Computed values

| formula | space group | case | functional | remark | result | measured |
|---|---|---|---|---|---|---|
| RbAuI3 (rubidium gold iodide) | C2/m | - | DFT-r2SCAN | - | unit cell dimension a 13.52 angstrom; unit-cell edge length b 7.998 angstrom; c 8.842 angstrom; crystallographic density D_x 5.221 g/cm^3; average nearest-neighbor distance 2.864 angstrom; β angle of the conventional unit cell 118.0 degrees | a = 13.447, b = 7.873, c = 8.767 Å (single crystal, 200 K, single-crystal X-ray diffraction, on the paper's own axes) |
| LiInTe2 (lithium indium telluride) | P4/mmm | - | DFT-PBE | doubtful | near-Fermi-level density of states (DOS, window half-width ≈ 0.4 eV) 0.469 states/eV per atom | - |
| In3AlGaP5 (indium aluminum gallium phosphide) | Cm | - | revPBE | doubtful: it includes the strain energy of another functional's geometry | formation energy -0.35 eV/atom | - |
| InLiO | P4/mmm | neutral In-on-Li antisite, under -1.5% of biaxial strain in the (001) plane (on the ordered crystal's own axes), 24-atom cell | DFT (LDA) | - | near-Fermi-level density of states (DOS, window half-width ≈ 0.4 eV) 0.154 states/eV per atom | - |
| LiAl intermetallic | - | slab cut parallel to the (110) plane, about 11 Å thick, with Ag for the outermost Li | DFT-r2SCAN | doubtful | near-Fermi-level density of states (DOS, window half-width ≈ 0.2 eV) 0.200 states/eV per atom | - |
| TaWSi4 (tantalum tungsten silicide) | C2/m | neutral Si(W) center, 36-atom cell, from the pure elements | DFT-PBEsol | - | formation enthalpy 3.65 eV | - |
| Pt6STe5 | Cm | - | DFT-PBE | - | near-Fermi-level density of states (DOS, window half-width ≈ 0.4 eV) 0.466 states/eV per atom | - |
| B1 RbH | - | neutral V(H) center, 32-atom cell, H-rich | MACE-MPA-0 (machine-learned potential) | - | formation enthalpy 0.68 eV | - |
| Cu2TlSe2 | I4/mmm | (100) surface, 5.7 Å film | DFT-PBE | - | work function Φ 5.12 eV | - |
| TiBr4 (titanium bromide) | C2/c | - | MACE-MPA-0 (machine-learned potential) | doubtful: it includes the strain energy of another functional's geometry | formation energy -1.34 eV/atom | TiBr4 (Pa-3): formation enthalpy -616.7 kJ/mol (298 K) |
| Cd2Zn3S3Te2(11-20) surface | R3m | 8.2 Å film | PBE+D3 | doubtful: it includes the strain energy of another functional's geometry | surface energy 0.32 J/m² | - |
| ordered Zr0.5Ti0.5Ge(010) surface | Amm2 | 3.9 Å film | DFT-PBE | - | near-Fermi-level density of states (DOS, window half-width ≈ 0.2 eV) 1.235 states/eV per atom | - |
| CsKAg2TiTe4 | Pma2 | - | SCAN | doubtful: it includes the strain energy of another functional's geometry | formation energy -0.80 eV/atom | - |
| In(001) surface | Fm-3m | 9.2 Å film | r2SCAN+D4 | - | near-Fermi-level density of states (DOS, window half-width ≈ 0.2 eV) 0.417 states/eV per atom | - |
| scheelite SrWO4 | I41/a | (001) surface, 11.8 Å film | WC | - | theoretical energy band gap 4.30 eV | - |
| ordered Si0.5Sn0.5 | F-43m | - | DFT-PBEsol | - | theoretical largest energy gap near the Fermi level 0.477 eV; theoretical gap between the highest occupied and lowest unoccupied levels 0.477 eV | - |
| stishovite (SiO2) | - | neutral V(Si) center, 24-atom cell, Si-rich | MACE-MPA-0 (machine-learned potential) | - | formation enthalpy 13.46 eV | - |
| 2H-VS2 | P63/mmc | sheet, 1 layer | PBE+D3(BJ) | - | cleavage energy E_cl 0.55 J/m² | - |
| Ta | - | slab cut parallel to the (110) plane, about 14 Å thick, with W for the outermost Ta | DFT-PBE | - | near-Fermi-level density of states (DOS, window half-width ≈ 0.2 eV) 1.144 states/eV per atom | - |
| Bi2Te2Se | R-3m | atomically thin sheet, 1 layer | PBE+D3(BJ) | - | cleavage energy E_cl 0.44 J/m² | - |
| SrCdAlSi2 (strontium cadmium aluminum silicide) | P3m1 | (11-20) slab, 4.3 Å film | DFT-PBE | - | theoretical energy band gap 0.00 eV | - |
| MoRe₃S₄Te₄ | R3m | neutral sulfur-on-rhenium antisite, 48 atoms per supercell, pure elements as reference | DFT-PBEsol | - | formation enthalpy 2.84 eV | - |
| Fe3AlH (iron aluminum hydride) | Pm-3m | Cd(Al) center, 25% Cd | DFT-PBE | - | near-Fermi-level density of states (DOS, window half-width ≈ 0.4 eV) 0.652 states/eV per atom; near-E_F spin polarization -66.46 %; total spin magnetic moment of the cell 25.38 μ_B; largest local magnetic moment (spin contribution) 2.163 μ_B | - |
| LiCuO (lithium copper oxide) | I4/mmm | - | PBE+D3 | - | theoretical direct gap E_g,dir 1.690 eV | - |